Crystal & Space group & System & Functional & Remark & Result & expt. \\
\hline
Cd$_3$HgSb$_4$As$_3$P & R3m & - & SOGGA & - & density of states within about 0.4 eV of the Fermi level 0.376 states/eV per atom; energy of mixing from Cd3HgSb4As4 and Cd3HgSb4P4 in the R3m structure 3.151 meV/atom & - \\
GaTiO & P4/nmm & - & GGA-PBEsol & - & formation energy -1.24 eV per atom & - \\
CoAu$_2$CuSn$_2$ & Immm & +1.5% strain applied along the [100] axis & AM05 & not the ground state & density of states within about 0.2 eV of the Fermi level 0.671 states/eV per atom; spin polarisation near the Fermi level -35.93 %; largest spin moment on one atom 0.896 μB & - \\
Fr$_4$CuBr$_3$ & Cmmm & - & HSE & - & theoretical band gap 2.50 eV & - \\
Li$_2$PbGeS$_3$Se & Cm & under biaxial strain of +1% in the (010) plane & GGA-PBEsol & without LO-TO splitting & highest zone-center phonon frequency 379 cm⁻¹ & - \\
ScAgCuMg & F-43m & - & vdW-DF-cx & doubtful: it includes the strain energy of another functional's geometry & formation energy -0.24 eV per atom & - \\
SrSnV$_2$O$_8$ & P$\bar{3}$m1 & - & HSE06+BSE & - & binding energy of the lowest direct exciton 2.072 eV; energy of the lowest bright exciton 3.485 eV; refractive index at 589 nm with excitons 1.923 & - \\
SrPb$_2$SnTe$_4$ & P4/mmm & - & mBEEF & - & volume 35.0 Å³ per atom & - \\
InNbO$_4$ & Cmmm & - & G0W0+BSE & - & binding energy of the lowest direct exciton 0.526 eV; refractive index at 589 nm with excitons 2.326 & - \\
ZrIrCu & Cmcm & - & r²SCAN & - & density of states within about 0.2 eV of the Fermi level 0.555 states/eV per atom & - \\
TaCoNiCu & Pmmm & at the lattice parameters of TaRuNiCu & GGA-PBEsol & - & density of states within about 0.2 eV of the Fermi level 1.376 states/eV per atom; mean Fermi velocity 1.764 10⁵ m/s; largest spin moment on one atom 0.000 μB & - \\
Ca$_3$CdO$_4$ & Pmmm & - & r²SCAN+D3(BJ)-ATM & - & static dielectric constant 14.4 & - \\
Mg$_4$NiRh & P2/m & - & SevenNet-l3i5 (machine-learned potential) & doubtful: it relaxed to a cell whose proportions differ from the given one's by over 8% & volume 16.9 Å³ per atom & - \\
Po3Se2S4 & P1 & - & r²SCANh & - & theoretical band gap 1.52 eV & - \\
K$_2$PdCl$_4$ & P4/mmm & - & AM05 & doubtful & mean electron effective mass 1.50 electron masses & - \\
Rb2In2SiGe3O12 & P1 & - & HISS+SOC & - & theoretical band gap 5.52 eV & - \\
Cs$_2$AgRhCl$_6$ & Fm$\bar{3}$m & - & revTPSS & doubtful: it includes the strain energy of another functional's geometry & formation energy -1.17 eV per atom & - \\
Mn$_2$GaB$_6$ & R$\bar{3}$m & at the lattice parameters of Al$_2$GaB$_6$ & PBEsol+DMFT & - & theoretical band gap 0.00 eV & - \\
GaBP$_2$ & P3m1 & under biaxial strain of +1.6% in the (10$\bar{1}$0) plane & PBEsol on HSE06 bands + spin-orbit coupling & - & electron mobility at 300 K (mean over directions) 719.1 cm²/(V s); electron mobility at 300 K (in the strained plane, on average) 899.5 cm²/(V s); hole mobility at 300 K (mean over directions) 734.4 cm²/(V s); hole mobility at 300 K (in the strained plane, on average) 413.0 cm²/(V s); hole mobility at 300 K (normal to the strained plane) 1377 cm²/(V s) & - \\
Sr4SbBiO & I4mm & - & r²SCAN & - & volume 31.4 Å³ per atom & - \\
CaZnTeO$_5$ & C2/c & - & SevenNet-0 (machine-learned potential) & - & volume 13.6 Å³ per atom & - \\
SrAgBi & P63mc & - & GAM & doubtful: it relaxed to a cell whose proportions differ from the given one's by over 8%; without LO-TO splitting & highest zone-center phonon frequency 122 cm⁻¹ & - \\
NbNi4Ga & C2/m & - & GGA-PBEsol & - & bulk modulus 205 GPa & - \\
MoB$_3$ & R$\bar{3}$m & - & HSE & - & volume 9.0 Å³ per atom & - \\
Cd2ZnSe3 & Imm2 & - & DD-r²SCANH & - & theoretical band gap 2.04 eV & Cd2ZnSe3 (alloy, P63mc): band gap = 1.99 eV (295 K, photoluminescence) \\
BaMgIn$_2$ & Fm$\bar{3}$m & - & LDA & - & longitudinal speed of sound in a polycrystal 2.781 km/s; transverse speed of sound in a polycrystal 0.879 km/s; elastic Debye temperature 98.66 K & - \\
Ta$_3$Mo$_5$ & P4mm & - & HSE & - & density of states within about 0.2 eV of the Fermi level 0.421 states/eV per atom & - \\
RuIr3 & Pm-3m & - & r²SCAN & - & volume 14.0 Å³ per atom & - \\
NbMoV$_4$ & I$\bar{4}$m2 & - & PET-OMat-S (machine-learned potential) & - & volume 14.8 Å³ per atom & - \\
W$_5$Al & P4/mmm & - & r²SCAN & - & density 16.70 g/cm³; mean distance to the nearest neighbour 2.720 Å; lattice constant a 3.206 Å; lattice constant c 9.155 Å; mean distance from the W site to its first shell of neighbours 2.852 Å & - \\
zincblende CdS & - & -2% strain applied along the [001] axis & r²SCAN & - & volume 25.3 Å³ per atom & unstrained CdS (F-43m): volume = 24.81 Å³/atom (diffraction) \\
Al$_4$N$_3$P & P3m1 & pressurized to 6 GPa & HSE & without LO-TO splitting & highest zone-center phonon frequency 821 cm⁻¹ & - \\